Simulation summary

AlGa2LuO6 (R3, no. 146), [0001] axis strained uniaxially by +2%; DFT (PBE); cell volume per atom 10.7 Å³ per atom
TeBr2 (P42/mnm); rev-vdW-DF2; cell volume per atom 40.6 Å³ per atom
theta-NTa; PET-MAD-S 1.6 (machine-learned potential); cell volume per atom 10.7 Å³ per atom [observed: volume 10.78 Å³/atom (diffraction)]
Ag6Al5O12Sc (P-31m, no. 162); DFT (PBEsol); cell volume per atom 11.4 Å³ per atom
AlPSZn (R3m, no. 160); DFT (PBEsol); cell volume per atom 19.8 Å³ per atom
zinc blende Sn0.5Ge0.5, -0.5% (110) biaxial strain; GFN1-xTB (tight binding); cell volume per atom 28.1 Å³ per atom
Z-phase CrNNb, -1.5% (001) biaxial strain; rev-vdW-DF2; cell volume per atom 11.0 Å³ per atom [observed: unstrained CrNNb (P4/nmm): volume 11.36 Å³/atom (diffraction)]
Fe4HfY (F-43m, no. 216), FM spin arrangement; DFT (PBEsol); cell volume per atom 14.3 Å³ per atom
Cr3GeMnO7 (P63, no. 173); PBE+U; cell volume per atom 11.2 Å³ per atom
ordered Ga1.5Al0.5O3 (Cm, no. 8), -1% (010) biaxial strain; DFT (PBEsol); cell volume per atom 10.1 Å³ per atom
Ru2TaTi (P4/mmm, no. 123), +1% (110) biaxial strain; DFT (PBEsol); cell volume per atom 14.9 Å³ per atom
Pd2TiZn (P4/mmm, no. 123); DFT (PBEsol); cell volume per atom 14.5 Å³ per atom
O4VW (Cmmm, no. 65), [100] axis strained uniaxially by -2%; DFT (PBEsol); cell volume per atom 10.3 Å³ per atom
AsSiW (P4/nmm, no. 129); PET-OMAD-S (machine-learned potential); cell volume per atom 15.1 Å³ per atom
FeScTa2 (P4/mmm, no. 123); SevenNet-l3i5 (machine-learned potential); cell volume per atom 17.6 Å³ per atom
TaW (Cmmm, no. 65); DFT (PBEsol); cell volume per atom 16.5 Å³ per atom
InLiTe2 (R3m, no. 160); DFT (PBEsol); cell volume per atom 31.8 Å³ per atom
SrMgHfTiO6 (F-43m), at 2 GPa; SevenNet-0 (machine-learned potential); cell volume per atom 12.7 Å³ per atom
C3HfTi2 (C2/m, no. 12); PET-MAD-S 1.6 (machine-learned potential); cell volume per atom 11.0 Å³ per atom
Ag6AlSn (Pmm2, no. 25); DFT (PBE); cell volume per atom 18.3 Å³ per atom
Ca3Cl2Cu2O4 (I4/mmm, no. 139), +1% (001) biaxial strain; MACE-MPA-0 (machine-learned potential); cell volume per atom 15.1 Å³ per atom
MoTe4Ti (P4/mmm, no. 123), +0.75% (001) biaxial strain; DFT (PBEsol); cell volume per atom 25.1 Å³ per atom
Na2Zn2SiSe (P4mm), +3% biaxial strain in the (001) plane; PET-OMAD-S (machine-learned potential); cell volume per atom 21.1 Å³ per atom
Nb2O8TiV (Pmmm, no. 47), -1.5% (001) biaxial strain; MACE-MPA-0 (machine-learned potential); cell volume per atom 11.3 Å³ per atom